- GaLi7 in No. 2: HSE formation energy -0.11 eV per atom
- TiTe (titanium(II) telluride) in No. 187: SCAN formation energy -0.69 eV per atom
- Mo3S5Se in No. 146: optB88-vdW (remark: doubtful: it includes the strain energy of another functional's geometry) formation energy -0.89 eV per atom
- Al5Cu3NiRu in No. 99: LDA (remark: doubtful: it includes the strain energy of another functional's geometry) formation energy -0.44 eV per atom
- HfCuGa in P-62m: AM05 formation energy -0.43 eV per atom
- GeInTi2 in No. 123: PET-OMAD-S (machine-learned potential) formation energy -0.38 eV per atom
- fluorite-type silicon(IV) oxide in No. 225: PBEsol+D3(BJ) formation energy -1.77 eV per atom; vs expt.: SiO2 (phase not stated): formation enthalpy -910.9 kJ/mol, or -3.147 eV/atom (298.15 K, solid)
- Fe5Pt2 in C2/m: LDA (remark: doubtful: it includes the strain energy of another functional's geometry) formation energy -0.01 eV per atom
- Pt2S2SeSn in No. 12: r²SCAN-L (remark: doubtful: it includes the strain energy of another functional's geometry) formation energy -0.43 eV per atom
- Au3Ba2In9Sr in No. 42: r²SCAN formation energy -0.59 eV per atom
- NbSn2 in No. 139: TM (remark: doubtful: it includes the strain energy of another functional's geometry) formation energy -0.32 eV per atom
- LaYAl2O6 in P4/mmm: GGA-PBEsol formation energy -3.39 eV per atom
- YAu3O6 in C2/m: GGA-PBEsol formation energy -1.09 eV per atom
- NbPd in No. 10: GGA-PBEsol formation energy -0.33 eV per atom
- Rh8V in No. 139: LDA (remark: doubtful: it includes the strain energy of another functional's geometry) formation energy -0.16 eV per atom
- As2CK2 in No. 139: r²SCAN (remark: doubtful: it relaxed to a cell whose proportions differ from the given one's by over 8%) formation energy -0.01 eV per atom
- C22H12Te4 in P-1: rev-vdW-DF2 (remark: doubtful: it includes the strain energy of another functional's geometry) formation energy 0.18 eV per atom
- HfMoNb in No. 156: MS2 (remark: doubtful: it includes the strain energy of another functional's geometry) formation energy -0.01 eV per atom
- Bi2S3Sb2 in No. 166: r²SCAN+D3(BJ) formation energy -0.32 eV per atom
- Al2CoFe in No. 141: r²SCAN+rVV10 (remark: doubtful) formation energy -0.34 eV per atom
- Pd2S2SeSn in No. 12: PET-OMat-S (machine-learned potential) formation energy -0.37 eV per atom
- BiNa2O4Sb in No. 5: MACE-MPA-0+D3(BJ) (machine-learned potential) formation energy -1.67 eV per atom
- Mn5Ta4V in No. 123: GGA-PBEsol formation energy -0.26 eV per atom
- InPd3 in No. 225: SCAN+rVV10 formation energy -0.45 eV per atom; vs expt.: InPd3 (I4/mmm): formation enthalpy -212.6 kJ/mol (powder, 320 K, liquid-tin solution calorimetry)
- CoPS in Pmn21: GGA-PBEsol formation energy -0.71 eV per atom
- InPS3 in No. 71: HSE formation energy -0.29 eV per atom
- Y3Te2Se2 in C2/m: HSE formation energy -1.91 eV per atom
- O3Sr2V in No. 12: LDA (remark: doubtful: it includes the strain energy of another functional's geometry) formation energy -2.56 eV per atom
- C4Si3Ti in No. 38: MACE-MPA-0 (machine-learned potential) formation energy -0.12 eV per atom
- NiPt7 in No. 225, FM: HSE (remark: doubtful: it includes the strain energy of another functional's geometry) formation energy -0.10 eV per atom
- Co5Fe in No. 65: GGA-PBEsol formation energy 0.02 eV per atom
- CaGeZn in No. 194: SevenNet-l3i5 (machine-learned potential) formation energy -0.54 eV per atom